Q: What does PET-OMat-S+D3(BJ) (machine-learned potential) give for Au₂HgGeS₂Se₂ (space group C2)?
A: The lowest q = 0 optical phonon frequency ν_opt (minus sign if imaginary) is 37.79 cm-1.

Q: What does MACE-MPA-0 (machine-learned potential) give for HfNiP (space group P-6m2)?
A: The lowest q = 0 optical phonon frequency ν_opt (minus sign if imaginary) is 110.4 cm-1.

Q: What does PET-OMat-S (machine-learned potential) give for Cs₄Cu₃Ag (space group Pmm2) (-1% (001) biaxial strain)?
A: The lowest q = 0 optical phonon frequency ν_opt (minus sign if imaginary) is 18.07 cm-1.

Q: What does r2SCAN give for Cu3Au-type PtNi₃ (under biaxial strain of +2% in the (110) plane, other dimensions fixed)?
A: The lowest q = 0 optical phonon frequency ν_opt (minus sign if imaginary) is 139.4 cm-1.

When Al0.8In0.2N (alloy, P63mc) is measured, the electronic permittivity is 4.57 (film, in the basal plane, 300 K, spectroscopic ellipsometry).
Q: What does PBEsol give for InAl₄N₅ (space group Imm2)?
A: The lowest q = 0 optical phonon frequency ν_opt (minus sign if imaginary) is 121.9 cm-1, the average high-frequency dielectric constant is 5.217, the average lattice thermal conductivity at 300 K is 76.18 W/m-K, the lattice thermal conductivity (κxx + κyy + κzz)/3 at 300 K with one isotope per element is 76.44 W/m-K and the long-wavelength refractive index n∞ averaged over polarisation directions is 2.284.

Q: What does PBEsol give for VFe₄AlGe₂ (space group R-3m) (same cell size and shape as VFe₄AlSi₂)?
A: The lowest q = 0 optical phonon frequency ν_opt (minus sign if imaginary) is 178.9 cm-1.

Task: estimate the rVV10 result for Pt₄S₅Se₃ (space group Pm).
Answer: lowest q = 0 optical phonon frequency ν_opt (minus sign if imaginary) 33.69 cm-1

Q: What does PET-OMat-S+D3(BJ) (machine-learned potential) give for Hg₂Te₂Se₃S (space group Cm) (+0.75% (001) biaxial strain)?
A: The lowest q = 0 optical phonon frequency ν_opt (minus sign if imaginary) is 30.48 cm-1.

Q: What does PET-OMAD-S (machine-learned potential) give for Cu₂SnS₃ (space group Imm2)?
A: The lowest q = 0 optical phonon frequency ν_opt (minus sign if imaginary) is 62.11 cm-1.

Task: estimate the r2SCAN result for CdB₂SiO₆ (space group R-3) (same cell size and shape as CdB₂GeO₆).
Answer: lowest q = 0 optical phonon frequency ν_opt (minus sign if imaginary) 124.6 cm-1, average high-frequency dielectric constant 3.290, long-wavelength refractive index n∞ averaged over polarisation directions 1.814 and refractive index difference ne − no -0.093

Q: What does PBEsol give for WTiN (space group C2/m)?
A: The lowest q = 0 optical phonon frequency ν_opt (minus sign if imaginary) is 68.71 cm-1.

Q: What does PET-MAD-S 1.6+D3(BJ) (machine-learned potential) give for SrPbF6 (space group R-3m) (on the lattice of SrGeF6)?
A: The lowest q = 0 optical phonon frequency ν_opt (minus sign if imaginary) is -169.4 cm-1.

Q: What does PBEsol give for In₃GaP₃As (space group Pm) (pressurized to 4 GPa)?
A: The lowest q = 0 optical phonon frequency ν_opt (minus sign if imaginary) is 46.80 cm-1.

Q: What does PBEsol give for WTaSi₂ (space group P-6m2)?
A: The lowest q = 0 optical phonon frequency ν_opt (minus sign if imaginary) is 128.7 cm-1.

Q: What does HSE06 give for VAlC₂ (space group P3m1) (remark: doubtful: it relaxed to a cell whose proportions differ from the given one's by over 8%)?
A: The lowest q = 0 optical phonon frequency ν_opt (minus sign if imaginary) is 248.3 cm-1.

Task: estimate the PET-OMat-S (machine-learned potential) result for MgCoSb (space group F-43m).
Answer: lowest q = 0 optical phonon frequency ν_opt (minus sign if imaginary) 183.7 cm-1